Calculated properties

Crystal & Symmetry & Case & Method & Result & experimental value \\
\hline
double perovskite Sr2CuWO6 & - & +1.5% (100) biaxial strain & DFT-r2SCAN & cell volume per atom 12.7 A^3/atom & unstrained Sr2CuWO6 (I4/m): volume = 12.40 Å³/atom (diffraction) \\
Ce2MoO6 & #121 & - & rMS-RPBEl & ΔEf -2.67 eV atom⁻¹ & - \\
BaPbTi2O6 & Pmm2 & - & DFT-HSE06 & ρ 7.001 g cm⁻³; mean nearest-neighbour distance 2.008 angstrom; cell length a 3.913 angstrom; cell parameter along the b axis 5.663 angstrom; unit cell dimension c 5.740 angstrom; average nearest-neighbor distance at the 12-coordinate Pb site 2.840 angstrom & - \\
AuCo4NiSn2 & #38 & - & SevenNet-0 (machine-learned potential) & cell volume per atom 14.3 A^3/atom & - \\